Computed values

Calculations on SnZrTiWS8 (space group P-1) with GGA-PBEsol yield a volume of 21 Å³ per atom.

With HSE, we obtain for rock-salt InAs a volume of 23 Å³ per atom. When InAs (F-43m) is measured, the volume is 27.79 Å³/atom (diffraction).

With PET-OMat-S (machine-learned potential), we obtain for Rh4TiTa3 (space group I4/mmm) a volume of 16 Å³ per atom.

With rVV10, we obtain for WNbS2Se2 (space group P3m1) a volume of 21 Å³ per atom.

With BEEF-vdW, we obtain for PbCaSr2Te4 (space group P2/m) (+0.5% [001] uniaxial strain) a volume of 37 Å³ per atom.

With HSE, we obtain for NaS (space group C2/m) a volume of 21 Å³ per atom. In experiments on NaS (R-3m), the volume is 26.23 Å³/atom (diffraction).

With mBEEF, we obtain for HfSi3C4 (space group P-4m2) a volume of 12 Å³ per atom.

With PET-OMAD-S (machine-learned potential), we obtain for Pb6SSe3Te2 (space group C2/m) a volume of 30 Å³ per atom.

With r2SCAN+D3(BJ), we obtain for Ga2In2S3Se (space group P3m1) a volume of 25 Å³ per atom.

With r²SCAN, we obtain for Sr2CuO2Br (space group R-3m) a volume of 22 Å³ per atom. Measurements on it find a volume of 22.21 Å³/atom (diffraction).

Calculations on inverse perovskite SnSr3O with HSE yield a volume of 27 Å³ per atom.

Calculations on IrMn3Hf2 (space group R-3m) (ε_biax = -1% in the (11-20) plane) with SevenNet-0 (machine-learned potential) (remark: not the ground state; doubtful: it relaxed to a cell whose proportions differ from the given one's by over 8%) yield a volume of 15 Å³ per atom.